Calculated properties

- 2H-SnS2 (P-3m1): LDA calculated largest energy gap near the Fermi level 1.132 eV, calculated occupied-unoccupied gap 1.132 eV; vs measured: band gap 2.3 eV (hexagonal)
- 3C-SiC (F-43m): HSE06@PBE calculated largest energy gap near the Fermi level 2.253 eV, calculated occupied-unoccupied gap 2.253 eV; vs measured: band gap 2.3 eV (β, sphalerite, 298 K)
- Ge₂N₂O (#36), H dopant on an O site (H(O)), with 25% hydrogen: PBEsol+D3(BJ) calculated largest energy gap near the Fermi level 1.454 eV, calculated occupied-unoccupied gap 0.000 eV
- BiFe₂AlO₆ (#146), Sn dopant on a Fe site (Sn(Fe)) (site 1 of 2), 1 out of 8: PBE (remark: doubtful: the moment doesn't fit the electron count, so bands are partly filled on this k-mesh) calculated largest energy gap near the Fermi level 0.639 eV, calculated occupied-unoccupied gap 0.000 eV
- Li₅TaO₅ (#12): PBE calculated largest energy gap near the Fermi level 3.842 eV, calculated occupied-unoccupied gap 3.842 eV
- In₂PN (#115), neutral N vacancy (V(N)), 32-atom supercell: r2SCAN calculated largest energy gap near the Fermi level 0.430 eV, calculated occupied-unoccupied gap 0.000 eV
- stibiocolumbite (SbNbO₄): HSE06@PBE calculated largest energy gap near the Fermi level 4.065 eV, calculated occupied-unoccupied gap 4.065 eV; vs measured: band gap 3.12 eV (powder)
- Y₃ScO₆ (#146): HSE06 calculated largest energy gap near the Fermi level 6.184 eV, calculated occupied-unoccupied gap 6.184 eV
- TiSnS₃Se (#156): r2SCANh calculated largest energy gap near the Fermi level 0.614 eV, calculated occupied-unoccupied gap 0.614 eV
- Ca₃PbF₈ (#123): HSE06@PBE calculated largest energy gap near the Fermi level 6.053 eV, calculated occupied-unoccupied gap 6.053 eV
- CsTlClBr (P4mm): HSE06 calculated largest energy gap near the Fermi level 3.836 eV, calculated occupied-unoccupied gap 3.836 eV
- K₂LiAgS₂ (#115), Na dopant on a K site (Na(K)), 1 out of 8: HSE06@PBE calculated largest energy gap near the Fermi level 2.317 eV, calculated occupied-unoccupied gap 2.317 eV
- AgAlTe2 (I-42d): rSCAN calculated largest energy gap near the Fermi level 1.639 eV, calculated occupied-unoccupied gap 1.639 eV; vs measured: band gap 2.27 eV (chalcopyrite, direct)
- ZrSiC₂ (#156), Hf dopant on a Zr site (Hf(Zr)) (site 1 of 2), 1 out of 8: r2SCAN calculated largest energy gap near the Fermi level 1.075 eV, calculated occupied-unoccupied gap 1.075 eV
- LaB₂O₄Cl (#2), F dopant on an O site (F(O)) (site 3 of 4), 1 out of 16: HSE06@PBE calculated largest energy gap near the Fermi level 3.779 eV, calculated occupied-unoccupied gap 3.280 eV, net spin magnetic moment per cell 1 μ_B, maximum local spin moment 0.151 μ_B
- SrSi₆N₈ (#44): HSE06@PBE calculated largest energy gap near the Fermi level 4.490 eV, calculated occupied-unoccupied gap 4.490 eV; vs measured: band gap 3.6 eV (powder, diffuse reflectance edge)